[r2SCAN] MoPt2 in Immm, (110) surface, 9.0 Å film: theoretical Eg = 0.00 eV
[HSE06] PbHfO3 in Ima2: theoretical Eg = 3.22 eV [experimental value: PbHfO3 (perovskite, Pbam): band gap = 3.4 eV (optical measurement)]
[OFR2] CaSr3Ni in Fmm2: theoretical Eg = 0.00 eV
[HSEsol] MgSc4Al5(101) surface in P4/mmm, film 12.5 angstroms in thickness: theoretical Eg = 0.00 eV
[HISS] Sn2CdTe3 in Fmmm: theoretical Eg = 0.00 eV
[HSE06] Hf2AlSi2 in Immm, (100) surface, 7.7 Å film: theoretical Eg = 0.00 eV
[HSE06] Ta5Rh(110) surface in P4/mmm, film 4.6 angstroms in thickness: theoretical Eg = 0.00 eV
[HSE06] Al5P2Sb3(100) surface in I-4m2, film 8.3 angstroms in thickness: theoretical Eg = 1.26 eV